DFT results

Within r2SCAN, the (110) surface of RuGe (space group Pm-3m) (4.2 Å film) (remark: doubtful) is found to have a work function φ of 4.7 eV. Within PBEsol, a neutral Ta interstitial (Taᵢ) in Hf₃Si₈TaTi₄ (space group Pm) (32-atom simulation cell) is found to have a DOS within ~0.4 eV of EF of 0.422 states/eV per atom. Within rev-vdW-DF2, C₂CoN₂S₂ (space group C2/m) is found to have an enthalpy of formation of 0.1 eV per atom. Experiment gives C2CoN2S2 (C2/m) a formation enthalpy of 101 kJ/mol (298 K). gallium monophosphide was studied in PBE+D3(BJ), where its volume per atom equals 21 Å³/atom. As measured, it has a volume of 20.24 Å³/atom (diffraction). Within HSE06, the (11-20) surface of hexagonal WO3 (space group P6/mmm) (12.4 Å film) is found to have a CBM depth below vacuum of 6.1 eV. In experiments on WO3 (P21/c), the electron affinity is 6.4 eV. Within optB88-vdW, a neutral Sb-on-Ga antisite in GaAlSb2 (space group R3m) (28-atom cell, from the pure elements) (remark: doubtful: it includes the strain energy of another functional's geometry) is found to have an energy of formation of 2.2 eV. CGe₂Si₂Sn (space group Cm) was studied in PET-MAD-S 1.6 (machine-learned potential), where its enthalpy of formation equals 0.3 eV per atom. Within LDA, Hf2ZrAl (space group Pmm2) (remark: doubtful: it includes the strain energy of another functional's geometry) is found to have a mixing energy relative to HfZr and HfAl in the P-6m2 structure of -58.02 meV atom⁻¹. Within HSE06@PBE, SbSe₃Sr (space group R-3) is found to have a calculated electronic band gap of 1.9 eV. Within PBEsol, substitutional C on the N site (C_N) (next to 6 Hf) in Hf₃N₄Ti (space group R-3m) (dopant: C, 6.25%) is found to have a DOS within ~0.4 eV of EF of 0.325 states/eV per atom. Within AM05, Zr2BC (space group R-3m) is found to have an elastic stiffness constant C13 of 134.9 GPa, an elastic stiffness constant C33 of 316.5 GPa, an elastic stiffness constant C44 of 153.8 GPa, a polycrystalline Poisson's ratio ν (Hill average) of 0.254, a polycrystalline longitudinal sound velocity of 7.515 km s⁻¹ and an aggregate shear-wave velocity VS of 4.315 km s⁻¹. Within PBEsol, the (110) surface plane of Au₄Mn (space group I4/m) (t_film = 4.6 Å) is found to have a mean distance to the closest neighbouring atom of 2.685 angstrom, a slab thickness d between the centres of the outermost atoms of 3.224 angstrom and a minimum interatomic distance of 2.655 angstrom. Within PBEsol, the (100) surface plane of Se₅Te (space group C2) (t_film = 10.5 Å) is found to have a CBM depth below vacuum of 5.0 eV. The (100) surface plane of Cu₅Ni₂ (space group C2/m) (t_film = 12.3 Å) was studied in PBEsol, where its work function φ equals 4.7 eV. The (111) surface plane of GdPt₃ (space group Pm-3m) (t_film = 4.7 Å) was studied in PBEsol, where its mean distance to the closest neighbouring atom equals 2.774 angstrom, its slab thickness d between the centres of the outermost atoms equals 2.905 angstrom and its minimum interatomic distance equals 2.727 angstrom. Substitutional N on the C site (N_C) (site 3 of 5) in carborundum (space group P3m1) (1 out of 20) was studied in WC (remark: doubtful: it includes the strain energy of another functional's geometry), where its energy of substitution equals -0.6 eV.